Computed values

Q: What does r²SCAN give for the rubidium potassium lead sulfide RbKPb₂S₃ in Cm?
A: The ρ_calc is 4.515 g/cm³, the avg. NN distance r_NN is 2.823 Å, the unit cell dimension a is 14.24 Å, the lattice parameter b is 4.381 Å, the lattice constant c is 7.644 Å and the conventional-cell β is 101.5 deg.

Task: estimate the r²SCAN result for W2B3 in Imm2.
Answer: ΔE_f -0.30 eV atom⁻¹

Task: estimate the r²SCAN result for Zn₃CdO₂S₂ in C2 (+3% biaxial strain in (001), no Poisson relaxation).
Answer: avg. NN distance r_NN 2.139 Å, shortest bond length from Cd to its first coordination sphere 2.258 Å and longest Cd–neighbour distance in the first coordination sphere 2.547 Å

Task: estimate the GGA-PBEsol result for CSi9 in Imm2.
Answer: speed of sound (shear waves, polycrystal) 5.262 km/s and elastic-constant Debye temperature T_D 665.8 K

Task: estimate the LDA result for C15 TiCr₂ (uniaxial [111] strain of +1%).
Answer: mean atomic volume 12.6 Å³/atom
Measurements on unstrained TiCr2 (P63/mmc) find a volume of 14.05 Å³/atom (diffraction).

Task: estimate the PBEsol+U result for CdZn₃Se₃Te in P3m1.
Answer: calculated bandgap 0.00 eV

Task: estimate the r²SCAN result for BeLiVO4 in I-4.
Answer: electron effective mass 3.69 m₀

Task: estimate the GFN1-xTB (tight binding) result for Ge₂Si in I4₁/amd (+1% (110) biaxial strain).
Answer: mean atomic volume 23.8 Å³/atom

Task: estimate the LDA result for orthorhombic platinum monogermanide (-0.75% (100) biaxial strain).
Answer: D(E) averaged from about 0.2 eV below to about 0.2 eV above E_F 0.249 states/eV per atom

Task: estimate the GGA-PBEsol result for HfZr4Ag in P4/mmm.
Answer: lowest optical-branch frequency at the BZ center (negative for an imaginary mode) 56.66 cm-1

Task: estimate the LDA result for Ta4Nb2MoW5 in I4mm (remark: doubtful: it includes the strain energy of another functional's geometry).
Answer: ΔE_f -0.09 eV atom⁻¹

Q: What does GGA-PBEsol give for Hg₃SeTe₂ in Pmm2 (remark: metallic, and in good metals electrons carry most of the heat; the lattice part leaves out scattering by electrons, so may be too high)?
A: The lowest optical-branch frequency at the BZ center (negative for an imaginary mode) is 17.08 cm-1, the average lattice thermal conductivity at 300 K is 0.795 W/mK and the directionally averaged lattice thermal conductivity at 300 K without isotope scattering is 0.796 W/mK.

Q: What does GGA-PBEsol give for InB4N3As2 in R3m?
A: The calculated bandgap is 0.00 eV.

Task: estimate the HSE result for NiAs-type aluminum arsenide in P6₃/mmc (+1.2% (0001) biaxial strain).
Answer: calculated bandgap 0.00 eV
Experiment gives unstrained AlAs (cubic, F-43m) a band gap of 2.16 eV (indirect).

Q: What does PBEsol+DMFT give for C40 niobium disilicide in P6₂22?
A: The maximum dynamically screened moment of a d shell in the paramagnetic state is 0.093 μB, the largest equal-time local magnetic moment of any d shell is 1.712 μB and the mass enhancement factor is 1.065.

Q: What does WC give for the potassium lithium tin selenide K₂Li₂SnSe₄ in C2/m?
A: The calculated direct band gap is 0.300 eV.